trigonal Al₅GaN₆ [No. 157] was studied in PBEsol+D3, where its calculated energy band gap equals 3.74 eV.
Within HSE06+D3(BJ), the (100) orthorhombic Rb₂SnO₂ surface [No. 19] (11.8 Å film) is found to have a calculated energy band gap of 2.65 eV.
Within optB86b-vdW, tetragonal BaPd₂PSb [No. 99] is found to have a calculated energy band gap of 0.00 eV.
Within HSEsol, a (11-20) surface slab of Bi (about 12 Å thick, with Sb for the outermost Bi) (remark: doubtful: the gap is so narrow that the bands may be crossed or inverted) is found to have a calculated energy band gap of 0.02 eV.
the (11-20) rhombohedral CdZn₄S₄Te surface [No. 160] (8.0 Å film) was studied in DFT (PBE), where its calculated energy band gap equals 1.71 eV.
orthorhombic GeSi₅ [No. 44] was studied in DFT (PBE), where its calculated energy band gap equals 0.56 eV.
An atomically thin sheet of monoclinic GeP [No. 12] (1 layer) was studied in PBE+D3(BJ), where its calculated energy band gap equals 1.66 eV. Measurements on bulk GeP (C2/m) find a band gap of 0.9 eV.
Within HSE06 hybrid DFT, triclinic MoTe₄Br [No. 2] is found to have a calculated energy band gap of 1.22 eV.
the (001) monoclinic YNbO₄ surface [No. 13] (7.9 Å film) was studied in HSE06@PBE, where its calculated energy band gap equals 5.60 eV. Measurements on bulk YNbO4 (C2/c) find an optical gap of 4.3 eV (luminescence excitation spectrum).
A (001) surface slab of CdO (about 12 Å thick, with Cu for the outermost Cd) was studied in HSE06 hybrid DFT, where its calculated energy band gap equals 0.00 eV.
the (11-20) hexagonal Y₂Sc₂Si₃ surface [No. 187] (11.8 Å film) was studied in DFT (PBEsol), where its calculated energy band gap equals 0.00 eV.
Within DFT-LDA, the (11-20) rhombohedral CdZnS₂ surface [No. 160] (7.9 Å film) is found to have a calculated energy band gap of 1.91 eV.
the (110) body-centered cubic Nb surface (4.7 Å film) was studied in r2SCAN meta-GGA, where its calculated energy band gap equals 0.00 eV. Measurements on bulk Nb (Im-3m) find a band gap of 0 eV (a metal, no gap).
1T-SnS₂ was studied in r²SCAN+D3(BJ), where its calculated energy band gap equals 1.51 eV. Experimentally, it has a band gap of 2.1 eV (n-type).
monoclinic Zn₈Se₂Te₃S₃ [No. 6] was studied in optB86b-vdW, where its calculated energy band gap equals 0.79 eV.
the (110) cubic CsRbPtCl₆ surface [No. 216] (11.0 Å film) was studied in HSE06@PBE, where its calculated energy band gap equals 3.32 eV.